rhombohedral Ge5Si3 [R3m, No. 160], +2.4% uniaxial strain along [11-20], other dimensions held by PET-OMAD-S (machine-learned potential) (remark: without LO-TO splitting) → top zone-centre optical mode 388 1/cm
monoclinic K2S2O5 [P21/m, No. 11], -2.25% biaxial strain in the (001) plane by SOGGA (remark: without LO-TO splitting) → top zone-centre optical mode 1141 1/cm
tetragonal NbNi [P4/nmm, No. 129] by DFT (PBEsol) (remark: without LO-TO splitting) → top zone-centre optical mode 251 1/cm
trigonal RbK3Na2As2 [P3m1, No. 156] by LC-ωPBE (remark: without LO-TO splitting) → top zone-centre optical mode 167 1/cm
MgBeZn2Se4 [R3m], on the lattice of MgBeZn2S4 by PET-OMAD-S (machine-learned potential) (remark: without LO-TO splitting) → top zone-centre optical mode 596 1/cm
HfSiSe [P4/nmm] by DFT (PBEsol) (remark: without LO-TO splitting) → top zone-centre optical mode 333 1/cm
rhombohedral ZrV2C2 [R-3m, No. 166], on the lattice of TaV2C2 by r2SCAN meta-GGA (remark: without LO-TO splitting) → top zone-centre optical mode 649 1/cm
cubic Ca2HgPb [Fm-3m, No. 225] by HSE06 hybrid DFT (remark: without LO-TO splitting) → top zone-centre optical mode 162 1/cm
tetragonal Ti3Mn2Pd [P4/mmm, No. 123], on the lattice of Hf3Mn2Pd by HSE06 hybrid DFT (remark: without LO-TO splitting) → top zone-centre optical mode 312 1/cm
Bi4Sb2S3 [P-3m1], +2.25% biaxial strain in the (0001) plane, other dimensions held by rVV10 (remark: without LO-TO splitting) → top zone-centre optical mode 191 1/cm
cubic MgMoRuIr [F-43m, No. 216], on the lattice of MgTaRuIr by r2SCAN meta-GGA (remark: without LO-TO splitting) → top zone-centre optical mode 324 1/cm
N [C2/c], at 4 GPa by r²SCAN+D3(BJ) (remark: without LO-TO splitting) → top zone-centre optical mode 2503 1/cm; vs observed: N2 (Pa-3) at ambient pressure: highest zone-centre phonon 2328 cm⁻¹ (Raman)
orthorhombic dicobalt nitride [Pnnm, No. 58], +3.6% shear strain between [010] and [100] by HISS (remark: doubtful: it relaxed to a cell whose proportions differ from the given one's by over 8%; without LO-TO splitting) → top zone-centre optical mode 666 1/cm
InAgSe2 [P2/m] by PET-OMat-S (machine-learned potential) (remark: without LO-TO splitting) → top zone-centre optical mode 198 1/cm; vs observed: InAgSe2 (I-42d): highest zone-centre phonon 219 cm⁻¹ (single crystal, polarised far-infrared reflectivity at room temperature)
rhombohedral Sn5SSe3Te [R3m, No. 160], -1.5% uniaxial strain along [0001] by SevenNet-l3i5 (machine-learned potential) (remark: without LO-TO splitting) → top zone-centre optical mode 185 1/cm
tetragonal Ba2BeN2 [I4/mmm, No. 139] by PBEsol+D3(BJ) (remark: without LO-TO splitting) → top zone-centre optical mode 1211 1/cm
SnGeO4 [Pmmm], +4.5% uniaxial strain along [100], other dimensions held by MACE-MPA-0 (machine-learned potential) (remark: without LO-TO splitting) → top zone-centre optical mode 755 1/cm
hexagonal beryllium nitride, -1.2% biaxial strain in the (0001) plane by DFT (PBEsol) (remark: without LO-TO splitting) → top zone-centre optical mode 1101 1/cm
Ta2AgCu5 [P4/mmm] by SevenNet-0 (machine-learned potential) (remark: without LO-TO splitting) → top zone-centre optical mode 220 1/cm
rock-salt tin monophosphide by DFT-LDA (remark: without LO-TO splitting) → top zone-centre optical mode 138 1/cm
orthorhombic CdGePBi [I212121, No. 24] by r2SCAN meta-GGA (remark: without LO-TO splitting) → top zone-centre optical mode 318 1/cm
tetragonal Cs2CdO2 [I4/mmm, No. 139] by DFT (PBEsol) (remark: without LO-TO splitting) → top zone-centre optical mode 628 1/cm
hexagonal Cd2Al [P-62m, No. 189] by HSE06 hybrid DFT (remark: without LO-TO splitting) → top zone-centre optical mode 210 1/cm
cubic ZrTaNb2 [Fm-3m, No. 225] by DFT (PBEsol) (remark: without LO-TO splitting) → top zone-centre optical mode 188 1/cm
orthorhombic TaNb3Mo4 [Pmmm, No. 47], +1.6% uniaxial strain along [010] by HSE06 hybrid DFT (remark: without LO-TO splitting) → top zone-centre optical mode 258 1/cm
tetragonal Mg2ZrCu [I4/mmm, No. 139] by DFT (PBEsol) (remark: without LO-TO splitting) → top zone-centre optical mode 266 1/cm
monoclinic LiC2N2Br [C2/m, No. 12] by PET-MAD-S 1.6 (machine-learned potential) (remark: without LO-TO splitting) → top zone-centre optical mode 2209 1/cm
rhombohedral Ti2GaS [R3m, No. 160] by r2SCAN meta-GGA (remark: without LO-TO splitting) → top zone-centre optical mode 405 1/cm
cubic LiRuPdIn [F-43m, No. 216] by HISS+SOC (remark: without LO-TO splitting) → top zone-centre optical mode 385 1/cm
tetragonal Nb5Mo3 [P4/mmm, No. 123] by HSE06 hybrid DFT (remark: without LO-TO splitting) → top zone-centre optical mode 256 1/cm
tetragonal Ni2CuSn [I4/mmm, No. 139] by DFT (PBEsol) (remark: without LO-TO splitting) → top zone-centre optical mode 247 1/cm
trigonal MnHgS2 [P3m1, No. 156] by SevenNet-0 (machine-learned potential) (remark: without LO-TO splitting) → top zone-centre optical mode 275 1/cm